DFT results

With r2SCAN meta-GGA, we obtain for hexagonal Y2O2S (P-3m1) a calculated smallest direct gap of 3.763 eV.
With GGA-PBE, we obtain for TiCo$_{2}$Al$_{2}$ (No. 139) ((001)-plane biaxial strain: +2%) a density of states within about 0.2 eV of the Fermi level of 0.972 states/eV per atom, a spin polarisation near the Fermi level of -25.10 %, a largest spin moment on one atom of 1.353 μB, an energy relative to the unstrained cell of 3.088 meV/atom and a mean in-plane stress, positive in tension of 1.726 GPa.
With GGA-PBE, we obtain for AgWO$_{3}$ (No. 221) a lowest optical phonon at the zone centre (negative if imaginary) of 93.24 cm⁻¹.
Calculations on β-Ga2O3 (C2/m) (+2% biaxial strain in the (001) plane) with HSE06@PBE yield a calculated band gap of 3.32 eV. Experimentally, unstrained Ga2O3 (C2/m) has a band gap of 4.9 eV (direct).
Calculations on rock-salt NbC (No. 225) (pressurized to 10 GPa) with GGA-PBE yield a volume of 10.9 Å³/atom. Measurements on NbC (Fm-3m) at ambient pressure find a volume of 11.16 Å³/atom (diffraction).
Calculations on AlBN$_{2}$ (No. 187) with GW (G0W0@PBE) yield a calculated smallest direct gap of 3.961 eV.
Calculations on cassiterite (SnO$_{2}$) (ε$_{biax}$ = +1.5% in the (001) plane, all other strains zero) with rigid-ion Morse (force field) (remark: without LO-TO splitting) yield a highest zone-center phonon frequency of 815 cm-1. Experimentally, unstrained SnO2 (rutile, P42/mnm) has a highest zone-centre phonon of 782 cm⁻¹ (single crystal, B2g, Raman active).
Calculations on Li$_{3}$CoP$_{2}$O$_{8}$ (No. 11) with r2SCAN meta-GGA yield a net magnetic moment of 0.00 μB/atom.
Calculations on 2H-WSe$_{2}$ with HSE06@PBE yield a calculated band gap of 1.38 eV. When it is measured, the band gap is 1.2 eV (2H, bulk, indirect).
With GGA-PBEsol, we obtain for InGa2As3 (Imm2) a lowest optical phonon at the zone centre (negative if imaginary) of 56.82 cm⁻¹.
With r2SCAN meta-GGA, we obtain for Ba2TiMoO6 (Fm-3m) a formation energy of -3.02 eV/atom.
Calculations on WMo$_{3}$N$_{2}$ (No. 44) ((100)-plane biaxial strain: -1.6%) with GGA-PBE yield a longest distance from N to its first shell of neighbours of 2.142 Å and a strain normal to the (100) plane of 0.909 %.
Calculations on V$_{2}$NbTa$_{2}$C$_{5}$ (No. 44) (with the lattice vectors of Ti$_{2}$NbTa$_{2}$C$_{5}$) with r2SCAN meta-GGA yield a calculated band gap of 0.00 eV.
With MACE-MPA-0+D3(BJ) (machine-learned potential), we obtain for beta-InSe ((0001)-plane biaxial strain: +1.6%) a lowest optical phonon at the zone centre (negative if imaginary) of 17.01 cm⁻¹.
With GGA-PBEsol, we obtain for InGa$_{2}$AlO$_{6}$ (No. 146) ([1$\bar{1}$00] axis strained by +3%, remaining dimensions unchanged) an energy relative to the unstrained cell of 9.255 meV/atom and a uniaxial stress, positive in tension of 9.868 GPa.
With GGA-PBE, we obtain for HfTa$_{2}$C$_{3}$ (No. 164) ((0001)-plane biaxial strain: -1.2%) a volume of 11.5 Å³/atom.